{"formula": "Ti2RuCu2", "sg": "I4/mmm", "xc": "r2SCAN meta-GGA", "net magnetic moment μ [Bohr magnetons per atom]": 0.00}
{"formula": "PbTi6C5", "sg": "P63/mmc", "xc": "r2SCAN meta-GGA", "volume [Å³/atom]": 11.9}
{"formula": "Ta2NaKO6", "sg": "Fm-3m", "case": "(100) facet", "xc": "r2SCAN meta-GGA", "remark": "may be polar", "E_surf [J/m^2]": 1.28}
{"formula": "BiRh15B16O48", "sg": "R-3", "xc": "B3LYP", "net magnetic moment μ [Bohr magnetons per atom]": 0.00}
{"formula": "Pd3Ni3Mo2W", "sg": "Pmmn", "case": "neutral vacancy on the nickel sublattice, Ni-rich limit", "xc": "r2SCAN meta-GGA", "formation energy E_f [eV]": 2.15}
{"formula": "Na3Fe6Co18SiP14", "sg": "Cmm2", "xc": "r2SCAN meta-GGA", "largest site-resolved magnetic moment [μB]": 2.33, "volume magnetization μ0M [T]": 0.00, "Fermi-level spin polarization magnitude [%]": 0.00, "energy of the lowest non-ferromagnetic order relative to the ferromagnetic state [meV per magnetic atom]": -24}
{"formula": "pyrite-type palladium diantimonide", "xc": "r2SCAN meta-GGA", "net magnetic moment μ [Bohr magnetons per atom]": 0.00}
{"formula": "MgNaRb13Ge16", "sg": "P21/c", "case": "(100) facet", "xc": "r2SCAN meta-GGA", "remark": "may be polar", "E_surf [J/m^2]": 0.36}
{"formula": "Bi2CaO4", "sg": "P42/mbc", "xc": "r²SCAN, without spin-orbit coupling, over all directions", "average electron effective mass [m0]": 0.94}
{"formula": "IrAlF6", "sg": "P21/c", "xc": "r2SCAN meta-GGA", "shear modulus of elasticity [GPa]": 47, "elastic modulus (E) [GPa]": 112}
{"formula": "YCuTe2", "sg": "P-3m1", "expt.": "YCuTe2 (low-temperature trigonal, P-3m1): band gap 0.6 eV (ceramic)", "xc": "DD-r²SCANH with spin-orbit coupling", "calculated band-gap energy [eV]": 1.41}
{"formula": "In2C3N6", "sg": "R-3c", "case": "(02-21) facet", "xc": "r2SCAN meta-GGA", "E_surf [J/m^2]": 0.63}
{"formula": "Ca2PtO2H2S2", "sg": "C2/m", "xc": "HSE06 hybrid DFT", "calculated direct band gap [eV]": 2.85}
{"formula": "GaS2", "sg": "P-1", "xc": "DD-r²SCANH with spin-orbit coupling", "calculated band-gap energy [eV]": 2.66}
{"formula": "ZnMnRbAs2", "sg": "Cccm", "xc": "r2SCAN meta-GGA", "shear modulus of elasticity [GPa]": 19, "elastic modulus (E) [GPa]": 47}
{"formula": "La2Lu10Mg9Ga4Ge5Ta2O48", "sg": "I-4", "case": "(110) facet", "xc": "r2SCAN meta-GGA", "remark": "may be polar", "E_surf [J/m^2]": 1.51}
{"formula": "Pr3AsO6", "sg": "P21", "xc": "r2SCAN meta-GGA", "volume [Å³/atom]": 16.3}
{"formula": "GaCo3Y2O8", "sg": "P-1", "xc": "r2SCAN meta-GGA", "volume [Å³/atom]": 12.2}
{"formula": "GaTh2GeTe2", "sg": "Immm", "xc": "r2SCAN meta-GGA", "D_calc [g/cm³]": 8.67, "E_compound − E_competing phases [meV atom⁻¹]": 53, "cohesion energy [eV/atom]": 4.92, "Fermi-level density of states [per eV per atom]": 0.39}
{"formula": "orthorhombic barium bismuth titanate", "sg": "Cmc21", "expt.": "BaBi4Ti4O15 (bismuth layer structure): density 7.473 g/cm³ (theoretical (X-ray) density)", "xc": "r2SCAN meta-GGA", "D_calc [g/cm³]": 7.44}
{"formula": "Sr2B2N3I", "sg": "P21", "xc": "r²SCAN+rVV10", "calculated band-gap energy [eV]": 2.32}
{"formula": "Ga8CuAg15B8O32", "sg": "C2", "xc": "r²SCANh", "ΔEf [eV/atom]": -1.50}
{"formula": "Sn4ZrAl2O13", "sg": "P2/m", "case": "(10-1) facet", "xc": "r2SCAN meta-GGA", "workfunction [eV]": 6.82}
{"formula": "foordite tin niobate", "case": "(100) facet, against: water", "xc": "HSE06, as a correction to r²SCAN+rVV10", "HSE06 ionisation potential (IP) [eV]": 5.48, "depth of the HSE06 conduction band minimum below the vacuum level [eV]": 3.02}
{"formula": "NiZnB2O5", "sg": "P-1", "xc": "DFT (PBEsol)", "largest site-resolved magnetic moment [μB]": 1.56, "volume magnetization μ0M [T]": 0.00, "energy of the lowest non-ferromagnetic order relative to the ferromagnetic state [meV per magnetic atom]": -2}
{"formula": "Mo2CoAs3", "sg": "P21/m", "case": "(001) surface", "xc": "RPBE", "remark": "on (001), next to Co", "final-state energy EFS for H2 dissociation (adjacent fragments, RPBE) [eV]": -0.06}
{"formula": "Cu3AsSe2S2", "sg": "C2", "xc": "HSE06 hybrid DFT", "ΔEf [eV/atom]": -0.27}
{"formula": "rocksalt europium(II) oxide", "expt.": "saturation moment per atom 3.45 μB", "xc": "r2SCAN meta-GGA", "net magnetic moment μ [Bohr magnetons per atom]": 3.48}
{"formula": "Pt2Ti4B9", "sg": "P3m1", "case": "(0001) facet", "xc": "r2SCAN meta-GGA", "E_surf [J/m^2]": 1.86}
{"formula": "YbGe2As2", "sg": "R-3m", "xc": "r²SCAN+D4", "net magnetic moment μ [Bohr magnetons per atom]": 0.00}
{"formula": "ZrSi", "sg": "I41/amd", "xc": "r2SCAN meta-GGA", "compression modulus [GPa]": 150}
{"formula": "Ba3Si6O12N2", "sg": "R-3", "case": "(2-1-13) surface", "xc": "r2SCAN meta-GGA", "E_surf [J/m^2]": 0.79}